Ti3VO8 (space group C222), -2.25% isotropic strain within the (100) plane / r2SCAN meta-GGA / lattice strain Δd/d_0 of the (100) planes 1.975 %
CsPbI3 (space group Cmcm), -0.8% isotropic strain within the (001) plane / r2SCAN meta-GGA / theoretical direct band gap 2.819 eV
Ba2MgAg3Sn4 (space group P-4m2) / LAK / theoretical E_gap 0.00 eV
LaMnPtGe2 (space group I-4m2) / DFT-LDA / N(E) within ~0.4 eV of E_F 0.837 states/eV per atom / maximum local spin moment 1.013 μ_B
L12 TiPd3, -3% isotropic strain within the (111) plane / MEAM (force field) / average volume per atom 14.4 Å3/atom; vs experiment: unstrained TiPd3 (Pm-3m): volume = 13.94 Å³/atom (diffraction)
MgZn5S4Te2 (space group R3) / GGA-PBEsol / D_calc 4.504 g/cm^3 / avg. NN distance r_NN 2.383 Å / cell parameter a 6.910 Å / cell parameter along the c axis 19.65 Å / mean distance between the magnesium site and the 4 closest atoms 2.510 Å
K2Ti4O9 (space group C2/m) / HSE06 hybrid DFT / theoretical E_gap 4.92 eV; vs experiment: band gap = 3.54 eV (optical absorption edge)
CBr3F (space group Pnma) / DD-RSH-CAM / theoretical E_gap 6.63 eV
Bi2TeO6 (space group Cmce) / DD-r²SCANH / photon energy at which the absorption coefficient reaches 10 μm⁻¹ 4.427 eV / reflectivity at 589 nm 14.69 % / refractive index at 589 nm 2.243 / k (589 nm) 0.000 / refractive index at 193 nm 3.047 / k (193 nm) 0.871
Tm3PbGe (space group Pm-3m) / PET-OMat-S (machine-learned potential) / compression modulus 54 GPa
CrMn2I6 (space group C2/m) / B1WC / maximum local spin moment 4.493 μ_B
CuInSnSe4 (space group Imma) / r2SCAN meta-GGA (remark: doubtful: the gap is so narrow that the bands may be crossed or inverted) / theoretical E_gap 0.13 eV; vs experiment: CuInSnSe4 (tetragonal): band gap = 0.71 eV
LaY2Lu3O9 (space group Cm) / DFT-LDA / theoretical direct band gap 3.798 eV
LaBiO4 (space group C2/c), under uniaxial strain of -0.5% in the [010] direction / GGA-PBEsol / strain energy 0.196 meV/atom / tension-positive uniaxial stress -0.628 GPa
RbLaSe2 (space group R-3m) / GW (G0W0 from PBEsol) / theoretical direct band gap 3.612 eV
Zn2Cd2SSe3 (space group P-42_1m), fixed Mg2Zn2SSe3 cell / B3PW91 / theoretical E_gap 2.42 eV